Within SevenNet-0 (machine-learned potential), Fe3Co2Mn (P-3m1) is found to have a C44 of 56.36 GPa, a ν_VRH of 0.221, a polycrystalline P-wave velocity of 4.292 km/s, a speed of sound (shear waves, polycrystal) of 2.568 km/s and a Debye temperature ΘD from the average sound velocity of 382.8 K.
Within PET-MAD-S 1.6 (machine-learned potential), Zn5HgS3Te3 (P3m1) is found to have a C44 of 20.68 GPa, a ν_VRH of 0.307, a polycrystalline P-wave velocity of 3.981 km/s, a speed of sound (shear waves, polycrystal) of 2.101 km/s and a Debye temperature ΘD from the average sound velocity of 238.9 K.
Cd3HgZn2Te6 (P3m1) was studied in PET-MAD-S 1.6 (machine-learned potential), where its C44 equals 10.30 GPa, its ν_VRH equals 0.350, its polycrystalline P-wave velocity equals 3.115 km/s, its speed of sound (shear waves, polycrystal) equals 1.497 km/s and its Debye temperature ΘD from the average sound velocity equals 156.2 K.
Within DFT (PBE), HgY (Pm-3m) is found to have a C44 of 35.78 GPa, a ν_VRH of 0.317, a polycrystalline P-wave velocity of 3.316 km/s, a speed of sound (shear waves, polycrystal) of 1.717 km/s and a Debye temperature ΘD from the average sound velocity of 193.4 K.
ZrCo6Ge4Si2 (P-6m2) was studied in PET-OMat-S (machine-learned potential), where its C44 equals 82.35 GPa, its ν_VRH equals 0.261, its polycrystalline P-wave velocity equals 6.305 km/s, its speed of sound (shear waves, polycrystal) equals 3.586 km/s and its Debye temperature ΘD from the average sound velocity equals 506.7 K.
Within DFT (PBE), Fe3Ge (Fm-3m) is found to have a C44 of 129.7 GPa, a largest local magnetic moment (spin contribution) of 2.537 Bohr magnetons and a ν_VRH of 0.350. In the lab, Fe3Ge (Pm-3m) shows an ordered moment of 2.2 μB (for Fe, by magnetisation measurements).
Within PET-MAD-S 1.6 (machine-learned potential), TaNbRu2 (I4/mmm) (remark: doubtful: it relaxed to a cell whose proportions differ from the given one's by over 8%) is found to have a C44 of 70.57 GPa, a ν_VRH of 0.390, a polycrystalline P-wave velocity of 4.641 km/s, a speed of sound (shear waves, polycrystal) of 1.972 km/s and a Debye temperature ΘD from the average sound velocity of 264.5 K.
HfRuTiN3 (P3m1) was studied in MACE-MPA-0 (machine-learned potential), where its C44 equals 50.89 GPa, its ν_VRH equals 0.334, its polycrystalline P-wave velocity equals 4.900 km/s, its speed of sound (shear waves, polycrystal) equals 2.446 km/s and its Debye temperature ΘD from the average sound velocity equals 374.0 K.
Within PET-OMAD-S (machine-learned potential), HfZrN2 (P-6m2) is found to have a C44 of 140.7 GPa, a ν_VRH of 0.237, a polycrystalline P-wave velocity of 6.380 km/s, a speed of sound (shear waves, polycrystal) of 3.746 km/s and a Debye temperature ΘD from the average sound velocity of 547.2 K.
Ga3P2As (P3m1) (on the lattice of In3P2As) was studied in DFT (LDA) (remark: doubtful), where its C44 equals 32.98 GPa, its ν_VRH equals 0.002, its polycrystalline P-wave velocity equals 4.280 km/s, its speed of sound (shear waves, polycrystal) equals 3.024 km/s and its Debye temperature ΘD from the average sound velocity equals 330.4 K.
BiAsSeTe2 (R3m) was studied in PET-OMat-S+D3(BJ) (machine-learned potential), where its C44 equals 24.58 GPa.
Cd6SeS2Te3 (P31m) was studied in SevenNet-0 (machine-learned potential), where its C44 equals 9.11 GPa.